Simulation summary

Compound	Symmetry	Method	Result	expt.
Ga2O3	P6_1	hybrid DFT (HSE06)	computed lowest direct bandgap 4.58 eV; bandgap calculated with spin–orbit coupling (SOC) 4.52 eV	Ga2O3 (monoclinic beta, C2/m): band gap 4.56 eV (ceramic, UV-vis absorption); Ga2O3 (β, C2/m): smallest direct gap 4.9 eV (ARPES)
RuW2Se4	P-1	hybrid DFT (HSE06)	computed lowest direct bandgap 1.05 eV	-
HO2Tl	Pmn2_1	hybrid DFT (HSE06)	computed lowest direct bandgap 1.20 eV	-
Ga8Gd16O35	P1	hybrid DFT (HSE06)	computed lowest direct bandgap 3.66 eV; bandgap calculated with spin–orbit coupling (SOC) 3.53 eV	-
AlBa2InO5	P-6m2	hybrid DFT (HSE06)	computed lowest direct bandgap 3.76 eV; crystal density 5.52 g cm⁻³; energy relative to competing phases 22 meV/atom	-
AgMoS4Ta	Cmcm	hybrid DFT (HSE06)	computed lowest direct bandgap 1.18 eV	-
CaGaSiN3	Cc	hybrid DFT (HSE06)	computed lowest direct bandgap 4.92 eV; bandgap calculated with spin–orbit coupling (SOC) 4.80 eV	-
Sr2BiVO6	Cmc21	hybrid DFT (HSE06)	computed lowest direct bandgap 4.19 eV; bandgap calculated with spin–orbit coupling (SOC) 3.91 eV	-
B2O6Zn3	P-1	DFT (r2SCAN)	computed lowest direct bandgap 3.50 eV	-
AlMgScSe4	Imma	hybrid DFT (HSE06)	computed lowest direct bandgap 1.41 eV; bandgap calculated with spin–orbit coupling (SOC) 1.27 eV	-
Al2CuNaS4	Pmn2_1	hybrid DFT (HSE06)	computed lowest direct bandgap 3.15 eV	-
P2Ru2Th	Pnma	hybrid DFT (HSE06)	computed lowest direct bandgap 0.67 eV; bandgap calculated with spin–orbit coupling (SOC) 0.55 eV	-
GeSe2	Fdd2	hybrid DFT (HSE06)	computed lowest direct bandgap 2.53 eV; bandgap calculated with spin–orbit coupling (SOC) 2.43 eV	GeSe2 (P21/c): band gap 2.5 eV (crystalline); GeSe2 (amorphous): optical gap 2.24 eV (298 K, approximate)
Ba12PdS28Zn11Zr2	Cm	HSEsol	computed lowest direct bandgap 1.63 eV; bandgap calculated with spin–orbit coupling (SOC) 1.50 eV; crystal density 4.54 g cm⁻³; energy relative to competing phases 57 meV/atom	-
Ag2O4RbV	I-42m	hybrid DFT (HSE06)	computed lowest direct bandgap 2.82 eV	-
Li2Ba2SrCaSi2N6	C2/c	hybrid DFT (HSE06)	computed lowest direct bandgap 2.79 eV	-
O6PbSnTi	P-1	hybrid DFT (HSE06)	computed lowest direct bandgap 3.11 eV	-
AsBiTe3	P2_1/m	hybrid DFT (HSE06)	computed lowest direct bandgap 1.10 eV; bandgap calculated with spin–orbit coupling (SOC) 0.40 eV	-
AlKO4Te	Cmc2_1	hybrid DFT (HSE06)	computed lowest direct bandgap 4.84 eV; bandgap calculated with spin–orbit coupling (SOC) 4.81 eV	-
B3FN2O	P2_1/c	hybrid DFT (HSE06)	computed lowest direct bandgap 6.41 eV	-
Ac3AlO6	P2_1/c	hybrid DFT (HSE06)	computed lowest direct bandgap 5.43 eV; bandgap calculated with spin–orbit coupling (SOC) 5.20 eV	-
B3CrMn2O9	C2/c	hybrid DFT (HSE06)	computed lowest direct bandgap 3.00 eV; crystal density 4.22 g cm⁻³; energy relative to competing phases 5 meV/atom	-
PoSeTe2Zn4	I-4	HSE06+D3	computed lowest direct bandgap 1.83 eV; bandgap calculated with spin–orbit coupling (SOC) 1.35 eV; crystal density 6.23 g cm⁻³; energy relative to competing phases 17 meV/atom	-
Ag2Br4Sn	I4/mmm	hybrid DFT (HSE06)	computed lowest direct bandgap 1.53 eV	-
Al2LuO6Y	Pmn2_1	hybrid DFT (HSE06)	computed lowest direct bandgap 7.70 eV; bandgap calculated with spin–orbit coupling (SOC) 7.64 eV	-
O4PbV	C2/c	r2SCAN+U	computed lowest direct bandgap 2.22 eV	-
Ga3InSb4	P-43m	hybrid DFT (HSE06)	computed lowest direct bandgap 0.52 eV	Ga0.75In0.25Sb (alloy, F-43m): band gap 0.5 eV (polycrystal, 300 K, electrical and optical)
SiAs4Se8	F-43m	hybrid DFT (HSE06)	computed lowest direct bandgap 1.75 eV; bandgap calculated with spin–orbit coupling (SOC) 0.98 eV	-
stillwellite-type AsBBaO5	-	hybrid DFT (HSE06)	computed lowest direct bandgap 5.82 eV; bandgap calculated with spin–orbit coupling (SOC) 5.82 eV	-
beta-O7Si2Y2	C2/m	DFT (r2SCAN)	computed lowest direct bandgap 5.45 eV	-
tetragonal LiMnO2	-	r2SCAN+U	computed lowest direct bandgap 1.92 eV	-
Ge3HfLu4O14	R-3m	hybrid DFT (HSE06)	computed lowest direct bandgap 5.54 eV; bandgap calculated with spin–orbit coupling (SOC) 5.20 eV	-